Simulation summary

GaAl2P2As(11-20) [P3m1], film 3.9 angstroms in thickness
functional: SCAN
electron affinity: 3.68 eV

AlInN2 [R-3m], neutral O in an interstitial position, -0.5% biaxial strain in the (0001) plane of the ordered structure, 28-atom supercell, referenced to the pure elements
functional: DFT (PBEsol)
remark: doubtful
defect formation energy: 0.82 eV

2H-CuAlO2 [P63/mmc], Mg substituting for Al, under -1% of biaxial strain in the (0001) plane, 1 in 8
functional: DFT (PBEsol)
net spin moment of the cell: 0.999 μB
largest spin moment on one atom: 0.110 μB

rock-salt NaBr [Fm-3m]
functional: HSE06@PBE
calculated widest gap near the Fermi level: 5.154 eV
calculated gap between filled and empty levels: 5.154 eV
measured: band gap 7.7 eV (single crystal)

Si (silicon), (0 0 1)-oriented surface, 8.2-Å-thick slab passivated with hydrogen
functional: DFT (PBE)
ionization energy: 5.16 eV

Ni2CoFe3 [P4/mmm], biaxially strained by +1% in the (001) plane
functional: DFT (PBE)
density of states within about 0.4 eV of the Fermi level: 0.964 states/eV per atom
spin polarisation near the Fermi level: -49.56 %
largest spin moment on one atom: 2.689 μB

RuSc [R-3m], neutral Sc on the Ru site, Sc-rich chemical potentials, 32 atoms per supercell, biaxial ε∥ = +2% in (111)
functional: DFT-LDA
remark: doubtful: it includes the strain energy of another functional's geometry
defect formation energy: -1.05 eV

Ta3NbO10 [Amm2], neutral Ta vacancy (site 1 of 3), 28-atom cell
functional: PW91
net spin moment of the cell: 5.001 μB
largest spin moment on one atom: 0.819 μB

SnZrN2Cl2 [C2/m], atomically thin sheet, 1L
functional: HSE06@PBE
electron affinity: 5.24 eV

NbTaO5 [Pm], O-site N (next to 2 Ta), 1 in every 20 substituted
functional: DFT (PBE)
net spin moment of the cell: 1 μB
largest spin moment on one atom: 0.262 μB

MoSSe [Cm], atomically thin sheet, 1L
functional: HSE06@PBE
electron affinity: 3.58 eV

Fe2InSb [P21], (100) surface, 10.0 Å film
functional: DFT (PBE)
calculated band gap: 0.00 eV

Sn5Si3 [P-43m]
functional: DFT (PBE)
highest zone-centre vibration of the computed cell: 317.8 cm⁻¹
energy of mixing from Si and Sn in the Fd-3m structure: 137.8 meV/atom

Pd2Si (palladium silicide) [P-62m], (10-10)-oriented surface, film 16.8 angstroms in thickness
functional: DFT (PBEsol)
work function: 4.81 eV
measured: Pd2Si (P-62m): work function 5.1 eV (approximate mid-value of reported values)

2-MnP4 [P-1]
functional: DFT (PBEsol)
lattice constant a: 5.069 Å
lattice constant b: 5.781 Å
lattice constant c: 5.815 Å
density: 4.168 g/cm³
mean distance to the nearest neighbour: 2.202 Å
shortest distance between two atoms: 2.183 Å
measured: a = 5.861, b = 5.104, c = 5.836 Å (diffraction, on the paper's own axes), density 4.065 g/cm³ (triclinic 2-layer (2L), 298 K, X-ray density)

Au (gold), neutral vacancy, 27-atom supercell, referenced to the pure elements
functional: SevenNet-0 (machine-learned potential)
defect formation energy: 0.27 eV
measured: Au (fcc, Fm-3m): vacancy formation energy 0.93 eV